{"compound": "TaPtAs2Br2", "space_group": "#6", "method": "MS2", "calculated band gap [eV]": 0.00}
{"compound": "Mo2Ti2CN3", "space_group": "#160", "system": "keeping the Zr2Ti2CN3 lattice", "method": "r2SCAN", "density of states within about 0.2 eV of the Fermi level [states/eV per atom]": 0.475}
{"compound": "Mo2Se3Te", "space_group": "P3m1", "system": "+2.4% biaxial strain in the (0001) plane", "method": "PBE+D3(BJ)", "lowest optical phonon at the zone centre (negative if imaginary) [cm⁻¹]": 29.71}
{"compound": "InAlPAs", "space_group": "#156", "method": "SevenNet-0+D3(BJ) (machine-learned potential)", "lowest optical phonon at the zone centre (negative if imaginary) [cm⁻¹]": 64.13}
{"compound": "In4GaAlN6", "space_group": "#156", "method": "PBEsol", "remark": "doubtful: the gap is so narrow that the bands may be inverted", "mean electron effective mass [m_e]": 0.05}
{"compound": "wurtzite BeTe", "space_group": "P63mc", "method": "PBE", "remark": "doubtful: the cell isn't fully relaxed", "elastic constant C33 [GPa]": 220.8, "elastic constant C44 [GPa]": 29.24}
{"compound": "W2Mo2Ge3Si5", "space_group": "Pm", "method": "r2SCAN", "density of states within about 0.4 eV of the Fermi level [states/eV per atom]": 0.133}
{"compound": "RhNiCu", "space_group": "#156", "method": "SevenNet-0 (machine-learned potential)", "bulk modulus [GPa]": 196}
{"compound": "Ti5AlI2", "space_group": "#139", "system": "under uniaxial strain of -3% in the [001] direction, other dimensions fixed", "method": "PBE+D3(BJ)", "mean distance to the nearest neighbour [Å]": 2.787, "shortest distance from I to its first shell of neighbours [Å]": 2.851, "longest distance from I to its first shell of neighbours [Å]": 2.851}
{"compound": "InS", "space_group": "#194", "method": "HSE06", "calculated smallest direct gap [eV]": 1.500, "experimental value": "InS (β, orthorhombic): smallest direct gap = 2.58 eV"}
{"compound": "HfSiC2", "space_group": "#156", "system": "under biaxial strain of -1.5% in the (0001) plane", "method": "PW91", "calculated band gap [eV]": 0.75}
{"compound": "lonsdaleite (C)", "space_group": "P63/mmc", "system": "-1% biaxial strain in the (0001) plane", "method": "LCBOP (force field)", "remark": "without LO-TO splitting", "highest zone-center phonon frequency [cm-1]": 1320, "experimental value": "unstrained C (diamond, Fd-3m): highest zone-centre phonon = 1331 cm⁻¹ (Raman)"}
{"compound": "Au", "space_group": "#225", "method": "AM05", "volume [Å³/atom]": 16.9, "experimental value": "volume = 16.96 Å³/atom (diffraction)"}
{"compound": "L12 Pd3Fe", "space_group": "#221", "method": "PBE", "elastic Debye temperature [K]": 344.0}
{"compound": "Rb2VGe3O9", "space_group": "P63/m", "method": "PBE+U", "lattice constant a [Å]": 7.132, "lattice constant c [Å]": 10.45}
{"compound": "Zr2S3Te", "space_group": "Pmn21", "system": "-3% biaxial strain in the (010) plane", "method": "LDA", "volume [Å³/atom]": 22.3}